DFT results

IrMo₃ [#223] by LDA => DOS within ~0.2 eV of E_F 1.142 states/eV per atom
Hf2ZrTa3Ti6 [Cmmm] by PET-OMat-S (machine-learned potential) (remark: without LO-TO splitting) => top zone-centre optical mode 247 cm-1
Ca₂RbCl₅ [#71], 3 GPa by HSE => theoretical band-gap energy 6.11 eV
AuPdAgLa [#47] by r²SCAN => mass density 10.77 g/cc, mean nearest-neighbour distance 2.999 angstrom, unit-cell edge length a 3.846 angstrom, length of lattice vector b 4.602 angstrom, c-axis length 4.794 angstrom, average Ag-site bond length (12 nearest neighbors) 3.132 angstrom
RhLaP [#187] by r²SCAN => resistivity ρ at 300 K 71.8 μΩ·cm
Sn₃OsFe₂Nb₃Li₃ [#44] by LAK (remark: doubtful) => electron band mass 0.45 m0
MoCrSi₄C₆ [#156] by TM => net magnetization 0.17 μB/atom
ordered Sn₀.₂₅Ge₀.₇₅Se₀.₂₅Te₀.₇₅ [#6], -1.5% biaxial (001) strain at constant perpendicular cell length by rVV10 (remark: doubtful: the gap is so narrow that the bands may be crossed or inverted) => theoretical lowest direct bandgap 0.472 eV
Bi3FeO [Pm-3m] by r²SCAN (remark: not the ground state; doubtful) => DOS within ~0.2 eV of E_F 0.913 states/eV per atom, spin polarization ratio near the Fermi energy -28.73 %
Al₂In₂N₃P [#5] by PBEsol on HSE06 bands + spin-orbit coupling => isotropic average of the electron mobility at T = 300 K 933.6 cm2/V·s, one-third of the trace of the hole mobility tensor at 300 K 126.2 cm2/V·s
PtCoO2 [R-3m], +3% biaxial strain in the (10-10) plane by PET-OMat-S (machine-learned potential) (remark: without LO-TO splitting) => top zone-centre optical mode 640 cm-1; vs lab value: unstrained PtCoO2 (delafossite, R-3m): highest zone-centre phonon = 728 cm⁻¹ (A1g, highest of Raman-active modes only, Raman scattering)
In₂NiZr₃ [#164] by LDA => V/N 19.3 Å³/atom
AgBi3S6 [P-1] by HSE => theoretical band-gap energy 0.00 eV
V₄NbZr [#216], -0.5% uniaxial strain parallel to [111] by rVV10 => theoretical band-gap energy 0.00 eV
Rh₂NbTi₅ [#115] by GGA-PBEsol => formation energy per atom -0.42 eV per atom
RbCsHOI [#8] by r²SCAN => electron band mass 0.38 m0
TiPdIrAu [I-4m2], on the lattice of TiPdNiAu by GGA-PBEsol => lowest optical phonon frequency at Γ (imaginary shown as negative) 131.7 cm-1, ab-plane electron-phonon resistivity at 300 K 18.09 μΩ·cm, 300 K lattice-scattering resistivity along c 10.26 μΩ·cm, electron-phonon interaction constant lambda 0.284, electronic MFP λ_e (T = 300 K) 9.670 nm
V₂ScYO₈ [#82] by SevenNet-0 (machine-learned potential) => V/N 11.5 Å³/atom
BaIr2P2 [I4/mmm] by r²SCAN => mass density 9.698 g/cc, mean nearest-neighbour distance 2.563 angstrom, unit-cell edge length a 3.958 angstrom, c-axis length 12.76 angstrom, average P-site bond length (4 nearest neighbors) 2.357 angstrom; vs lab value: a = 3.946, c = 12.572 Å (ThCr2Si2-type tetragonal, ceramic, 300 K, powder XRD)
HfTiN2S [I4mm] by r²SCAN => theoretical band-gap energy 1.05 eV
ruthenium(IV) oxide [#205] by r²SCAN => formation energy per atom -1.12 eV per atom; vs lab value: RuO2 (P42/mnm): formation enthalpy = -305 kJ/mol
NiSc [#221] by HSE => DOS within ~0.2 eV of E_F 0.477 states/eV per atom, average Fermi velocity 8.432 10⁵ m/s
Ca2Co3Zn [R-3m] by r²SCAN => net magnetization 0.62 μB/atom
RhMnTiSi [#216] by HSEsol => elastic stiffness constant C44 155.4 GPa, polycrystalline Poisson's ratio ν (Hill average) 0.246, longitudinal wave velocity of the polycrystalline aggregate 7.690 km s⁻¹, transverse sound velocity v_t of the polycrystalline aggregate 4.465 km s⁻¹, θ_D from elastic constants 641.0 K
AuCsSe [#63] by r²SCAN => unit-cell edge length a 7.244 angstrom, length of lattice vector b 8.704 angstrom, c-axis length 7.020 angstrom, mass density 6.135 g/cc, mean nearest-neighbour distance 2.843 angstrom; vs lab value: a = 7.165, b = 8.625, c = 6.862 Å (diffraction, on the paper's own axes)
ZnCd2Al2Se6 [P1] by GGA-PBEsol => incompressibility 38 GPa
YAsSe₄ [#2], 0.5 GPa by HSE06+D3(BJ) => theoretical band-gap energy 1.17 eV
WZr₂Si₆ [#21] by r²SCAN => mass density 6.425 g/cc, mean nearest-neighbour distance 2.582 angstrom, unit-cell edge length a 4.852 angstrom, length of lattice vector b 8.515 angstrom, c-axis length 6.691 angstrom, average Zr-site bond length (10 nearest neighbors) 2.768 angstrom
PbTa₃ [#63] by HSE => theoretical band-gap energy 0.00 eV; vs lab value: PbTa3 (Pm-3n): band gap = 0 eV (a metal, no gap)
Mg₂S₃O [#4] by r²SCAN => V/N 16.4 Å³/atom
Pb2Fe2OS2F2 [I4/mmm], -2% biaxial strain in the (001) plane by PET-OMat-S (machine-learned potential) => V/N 16.9 Å³/atom
AgNa₃Br₃I [#221] by GGA-PBEsol => formation energy per atom -1.25 eV per atom